anatase TiO2 [I41/amd], +2% biaxial strain in the (001) plane by GFN1-xTB (tight binding) => volume per atom 10.3 A^3/atom [measured: unstrained TiO2 (I41/amd): volume 11.17 Å³/atom (diffraction)]
GaHf<sub>4</sub>Se<sub>8</sub> [F-43m, no. 216] by SevenNet-0 (machine-learned potential) => volume per atom 25.4 A^3/atom
Mn<sub>2</sub>ZrP<sub>2</sub> [I4/mmm, no. 139] by optPBE-vdW => volume per atom 13.5 A^3/atom
NaSb<sub>3</sub>O<sub>4</sub>Br<sub>2</sub> [Amm2, no. 38] by GGA-PBEsol => volume per atom 17.7 A^3/atom
Ga5RhU [P4/mmm, No. 123] by r²SCAN => volume per atom 17.6 A^3/atom
CdNa<sub>2</sub>SiSe<sub>4</sub> [I-42m, no. 121] by LAK => volume per atom 28.4 A^3/atom
CS<sub>2</sub> [P4<sub>2</sub>/mnm, no. 136], at 1.5 GPa by r2SCAN+D3(BJ) => volume per atom 22.9 A^3/atom
LaPdSb2 [P4/nmm] by SevenNet-l3i5 (machine-learned potential) => volume per atom 26.0 A^3/atom
MgZrN2 [I41/amd] by r²SCAN => volume per atom 11.4 A^3/atom
Cd<sub>2</sub>Zn<sub>2</sub>S<sub>2</sub>SeTe [C2, no. 5] by GAM => volume per atom 27.3 A^3/atom
CuK<sub>5</sub>O<sub>2</sub>Te [P4/mmm, no. 123] by OFR2 => volume per atom 27.9 A^3/atom
NiPtCo<sub>2</sub> [Amm2, no. 38], -4.5% (100) biaxial strain by SevenNet-l3i5 (machine-learned potential) => volume per atom 11.4 A^3/atom
Hg<sub>3</sub>MgSTe<sub>3</sub> [Pmm2, no. 25] by r²SCAN => volume per atom 32.1 A^3/atom
Sc<sub>2</sub>AsS [R-3m, no. 166] by HSE => volume per atom 19.0 A^3/atom
CH<sub>7</sub>Al<sub>3</sub>O [P-1, no. 2] by rVV10 => volume per atom 13.9 A^3/atom
Pt<sub>2</sub>GeSn [Fdd2, no. 43] by HSE => volume per atom 18.4 A^3/atom
AuPrO<sub>3</sub> [R-3c, no. 167] by GGA-PBEsol => volume per atom 13.3 A^3/atom
K3TeF [Pm-3m] by r²SCAN => volume per atom 29.0 A^3/atom
La<sub>2</sub>STeH<sub>2</sub> [P-3m1, no. 164], +3% axial strain in the [1-100] direction by GGA-PBEsol => volume per atom 19.8 A^3/atom
chalcopyrite AlAgTe<sub>2</sub> by GGA-PBEsol => volume per atom 30.0 A^3/atom [measured: volume 29.31 Å³/atom (diffraction)]
BiAuOSe [P4/nmm, no. 129] by HSE => volume per atom 18.9 A^3/atom
CaBeO<sub>2</sub> [I-42d, no. 122] by HSE => volume per atom 10.2 A^3/atom
AlFeGe [I4mm, no. 107] by SevenNet-0 (machine-learned potential) => volume per atom 13.0 A^3/atom
Li<sub>2</sub>MgSiS<sub>4</sub> [C2, no. 5] by GGA-PBEsol => volume per atom 20.0 A^3/atom
PdPtSe<sub>3</sub>S [P-1, no. 2], P-1 ordering, 42% unlike pairs by rev-vdW-DF2 (remark: doubtful: it relaxed to a cell whose proportions differ from the given one's by over 8%) => volume per atom 21.7 A^3/atom
SbTeO [I4/mmm, no. 139] by LAK => volume per atom 23.2 A^3/atom
Mn<sub>2</sub>Co<sub>3</sub>Fe<sub>3</sub> [Fmmm, no. 69] by GGA-PBEsol (remark: doubtful) => volume per atom 10.4 A^3/atom
SnAg<sub>4</sub> [C2/m, no. 12], +2.4% (100) biaxial strain by MACE-MPA-0 (machine-learned potential) => volume per atom 19.4 A^3/atom
Li<sub>2</sub>RbCsSiO<sub>4</sub> [P-1, no. 2] by r²SCAN => volume per atom 14.9 A^3/atom
GaAgY [C2/m, no. 12] by GGA-PBEsol => volume per atom 20.4 A^3/atom
YBr<sub>3</sub> [Pmmn, no. 59] by HSE => volume per atom 39.2 A^3/atom
Sn<sub>3</sub>TiS<sub>6</sub>Se<sub>2</sub> [R-3m, no. 166] by AM05 => volume per atom 23.5 A^3/atom